First-principles data

formula & symmetry & functional & spin moment of Fe [μB] & experiment \\
\hline
ferberite (FeWO4) & P2/c & MS2 & 0.00 & ordered moment = 4.75 μB (for Fe, at 30 K, by neutron diffraction, on a powder) \\
cementite (Fe$_{3}$C) & - & AM05 & 1.70 & - \\